DFT results

We ran LDA on zinc metasilicate (ZnSiO3) (#161) and found that its effective mass of electrons is 0.34 m0.
We ran GGA-PBEsol on HfTiFe3As2 (#160) (1 + 1 superlattice) (remark: doubtful) and found that its effective mass of electrons is 2.03 m0.
We ran optB88-vdW on MnCrS4 (#164) (2 + 2 superlattice) and found that its theoretical bandgap is 0.00 eV.
We ran SevenNet-0 (machine-learned potential) on Zr8TeSe2S (#10) (2 + 2 superlattice) and found that its enthalpy of formation is -0.82 eV per atom.
When VMoC2 (#156) (2 + 2 superlattice) is calculated with GGA-PBEsol, the cell volume per atom is 9.7 A^3/atom.
When dimanganese nitride (Mn2N) (#58) is calculated with PBEsol+DMFT, the largest screened d-shell local moment in the paramagnetic phase is 1.764 μB, the maximum instantaneous local moment of a d shell is 2.600 μB and the mass enhancement factor is 4.113.
We ran r²SCAN on Ta5VPdAu (#6) (2 + 2 superlattice) and found that its enthalpy of formation is -0.11 eV per atom.
When SrCaRh2O2 (#47) (2 + 2 superlattice) is calculated with SevenNet-l3i5 (machine-learned potential) (remark: doubtful: it relaxed to a cell whose proportions differ from the given one's by over 8%), the enthalpy of formation is -1.15 eV per atom.
We ran GGA-PBEsol on Pd2AlCu (#51) (2 + 2 superlattice) and found that its theoretical bandgap is 0.00 eV.
We ran GGA-PBEsol on Mn2CoRhZn4 (P4/mmm) (1 + 1 superlattice) and found that its enthalpy of formation is -0.08 eV per atom.
When Ga4Se4TeS (#25) (2 + 2 superlattice) is calculated with HSE, the enthalpy of formation is -0.66 eV per atom.
When TiVB2 (P21/c) (2 + 2 superlattice) is calculated with MACE-MPA-0 (machine-learned potential), the Voigt–Reuss–Hill shear modulus is 170.8 GPa, the isotropic Young's modulus in the Voigt–Reuss–Hill (VRH) scheme is 416.3 GPa, the Voigt-Reuss-Hill Poisson ratio ν_VRH is 0.219, the longitudinal wave speed cL in a polycrystal is 9.616 km/s, the transverse acoustic velocity vT in polycrystalline form is 5.770 km/s and the ΘD (elastic) is 889.7 K.
When Au4In4BiSb (#164) (2 + 2 superlattice) is calculated with PET-MAD-S 1.6 (machine-learned potential), the cell volume per atom is 24.3 A^3/atom.
We ran WC on tungsten diboride (WB2) (#166) (remark: doubtful: it includes the strain energy of another functional's geometry) and found that its enthalpy of formation is -0.41 eV per atom.
When MnCo2Sn (#123) is calculated with GGA-PBEsol, the unit-cell edge length a is 4.062 Å, the lattice constant c is 3.137 Å, the mass density is 9.352 g/cc, the nearest-neighbor distance averaged over all atoms is 2.566 Å and the Mn–neighbour distance averaged over the 14 closest atoms is 2.735 Å.
When Ti2Cu3 (P4/nmm) is calculated with LDA, the theoretical bandgap is 0.00 eV.
When MgPb2SnSe2S2 (#8) (1 + 1 superlattice) is calculated with GGA-PBEsol, the enthalpy of formation is -0.69 eV per atom.
We ran r²SCAN on antiperovskite Ba3SnO (#221) and found that its cell volume per atom is 32.6 A^3/atom. In the lab, it shows a volume of 32.34 Å³/atom (diffraction).
When ScInAl2Sb4 (P3m1) (1 + 1 superlattice) is calculated with GGA-PBEsol, the cell volume per atom is 28.2 A^3/atom.
When YSeS (#47) (1 + 1 superlattice) is calculated with r²SCAN, the effective mass of electrons is 0.32 m0.
We ran GGA-PBEsol on BeAl2Te4 (#82) and found that its cell volume per atom is 28.1 A^3/atom.
When PtSnO (#29) is calculated with r²SCAN, the cell volume per atom is 16.2 A^3/atom.
We ran GGA-PBEsol on MoMnFeGa (#216) (remark: doubtful) and found that its refractive index at 589 nm is 5.989, its extinction coefficient at 589 nm is 4.371 and its extinction coefficient at 193 nm is 2.058.
When BaCa2Zn2CdIn (#166) (2 + 2 superlattice) is calculated with HSE, the mean density of states in a window of roughly ±0.4 eV centred on EF is 0.516 states/eV per atom.